Calculated properties

At the MACE-MPA-0 (machine-learned potential) level, Al₂O₆SrZr in I-42m, tetragonal shows a mean atomic volume of 10.5 Å^3/atom. At the r²SCAN level, N₅Ta₄V in P-6m2, hexagonal shows a mean atomic volume of 10.4 Å^3/atom. At the PET-OMAD-S+D3(BJ) (machine-learned potential) level, Sb₂SeTe₂ in C2/m, monoclinic (+1.5% (001) biaxial strain) shows a mean atomic volume of 28.1 Å^3/atom. As measured, unstrained Sb2SeTe2 (R-3m) has a volume of 30.32 Å³/atom (302 K, diffraction). According to PET-OMat-S (machine-learned potential), 2H delafossite AlCuO₂ has a mean atomic volume of 10.2 Å^3/atom. Experiment gives it a volume of 9.99 Å³/atom (diffraction). At the Tersoff (force field) level, ordered Si₀.₅Ge₀.₅ in P3m1, trigonal shows a mean atomic volume of 21.3 Å^3/atom. According to GFN1-xTB (tight binding), Mo₂NbSe₈W in P-6m2, hexagonal (uniaxial [1-100] strain of +1.5%) (remark: doubtful: it relaxed to a cell whose proportions differ from the given one's by over 8%) has a mean atomic volume of 19.2 Å^3/atom. At the GGA-PBE level, Ge₂NiPtZr₂ in P-4m2, tetragonal shows a mean atomic volume of 18.5 Å^3/atom. At the GGA-PBEsol level, ordered PdGe₀.₅Si₀.₅ in Pmn2₁, orthorhombic shows a mean atomic volume of 15.2 Å^3/atom.